Simulation summary

At the HSE06 level, ordered Na0.5Li1.5Se (P-4m2) shows a calculated min. direct gap of 3.912 eV.

According to DD-r2SCANH, O3 Sc2 (Pbcn) has a calculated min. direct gap of 6.292 eV. In the lab, O3 Sc2 (Ia-3) shows a band gap of 6.3 eV.

At the HSE06 level, ordered Mg0.5Zn0.5Hf0.5Ti0.5N2 (P2/m) ((001) in-plane biaxial strain of +2.4%) shows a calculated min. direct gap of 1.809 eV.

According to HSE06, Al5 As5 In2 Sb2 (R3m) has a calculated min. direct gap of 1.187 eV.

According to DSH, C3 Ca3 Se1 (Cmmm) (under uniaxial strain of +1% in the [010] direction) has a calculated min. direct gap of 1.530 eV.

According to GW (G0W0 from r2SCAN), Hf2 O7 Sc2 (C2/m) (constrained to the In2Hf2O7 lattice) has a calculated min. direct gap of 6.221 eV.

At the DD-r2SCANH level, Ca1 Mg2 O8 P2 (P-3) shows a calculated min. direct gap of 9.273 eV.

According to r2SCAN, Ba1 Bi1 F1 Mg1 (P4/nmm) has a calculated min. direct gap of 1.377 eV. Measurements on it find a band gap of 0.9 eV (LaOAgS-type (1111) tetragonal, powder, diffuse reflectance).

At the B1WC level, RbK2ScBr6 (R3) shows a calculated min. direct gap of 4.934 eV.

According to HSEsol, O4 S1 Sr1 (I4_1/amd) (constrained to the CaSO4 lattice) has a calculated min. direct gap of 8.438 eV.

At the HISS level, Cu2HgGeS2Te2 (C2) (+2% biaxial strain in the (010) plane) shows a calculated min. direct gap of 1.167 eV, an E_strained − E_unstrained of 4.282 meV/atom and an average in-plane stress (σ_xx + σ_yy)/2 (tensile > 0) of 1.417 GPa.

At the LDA (VWN) level, α-SnS (Pnma) (-0.75% uniaxial strain along [010]) shows a calculated min. direct gap of 1.125 eV. When unstrained SnS (orthorhombic, Pnma) is measured, the smallest direct gap is 1.3 eV (approximate).

At the DSH level, CdI2-type HfS2 shows a calculated min. direct gap of 2.873 eV.

At the PBEsol0+SOC level, B1 Ga1 In4 P6 (C222) shows a calculated min. direct gap of 1.889 eV.

According to WC, B2 N1 P1 (P-4m2) has a calculated min. direct gap of 0.356 eV.

According to r2SCAN, F4 In1 Lu1 (C2/c) has a calculated min. direct gap of 2.969 eV.

According to WC, BaCaO2 (P63/mmc) has a calculated min. direct gap of 3.059 eV.

According to r2SCAN, As1 B5 Bi2 P2 (C2) (pressurized to 20 GPa) has a calculated min. direct gap of 1.709 eV.

At the DD-r2SCANH level, Al1 O3 Y1 (P3m1) ((0001) in-plane biaxial strain of -1%) shows a calculated min. direct gap of 6.067 eV.

According to DD-r2SCANH, K2LiScI2Br4 (I4/m) has a calculated min. direct gap of 5.450 eV.

At the HSE06 level, In1 O6 Sc1 Zn3 (R3m) (pressurized to 2 GPa) shows a calculated min. direct gap of 3.091 eV.

According to LDA, Hf2 N2 O1 (I4/mmm) has a calculated min. direct gap of 2.149 eV.

At the PBEsol level, Pb5 Sr1 Te6 (C2/m) ((010) in-plane biaxial strain of +4.5%) shows a calculated min. direct gap of 0.929 eV.

According to r2SCAN, In2 O3 S3 Si2 (P1) (under uniaxial strain of +1% in the [001] direction) has a calculated min. direct gap of 2.199 eV.

At the HSE06 level, Cu3 S3 Se1 V1 (R3m) (under uniaxial strain of +0.75% in the [11-20] direction) shows a calculated min. direct gap of 2.305 eV, an E_strained − E_unstrained of 0.181 meV/atom and a uniaxial tensile stress (negative in compression) of 0.382 GPa.

At the r2SCANh level, B2 C2 Sr1 (I4/mcm) (constrained to the CaB2C2 lattice) shows a calculated min. direct gap of 1.487 eV.

At the HSEsol level, ordered In0.5Ga0.5S (Cm) (constrained to the InGaSe2 lattice) shows a calculated min. direct gap of 2.136 eV.

According to PBEsol, Rb2CdF2I2 (I4/mmm) (-0.5% biaxial strain in the (001) plane) has a calculated min. direct gap of 2.526 eV.

According to DD-PBE0+SOC, Br1 S4 Sb2 Sc1 (C2/m) has a calculated min. direct gap of 2.000 eV.

According to HSE06, F1 I1 Rb1 (I4/mmm) has a calculated min. direct gap of 2.744 eV.

According to optB88-vdW, Cl1 H1 S1 Sr1 (P6_3mc) has a calculated min. direct gap of 3.882 eV.

According to WC, Br6 Cs2 Lu1 Na1 (Fm-3m) (constrained to the Cs2NaLuCl6 lattice) has a calculated min. direct gap of 4.235 eV.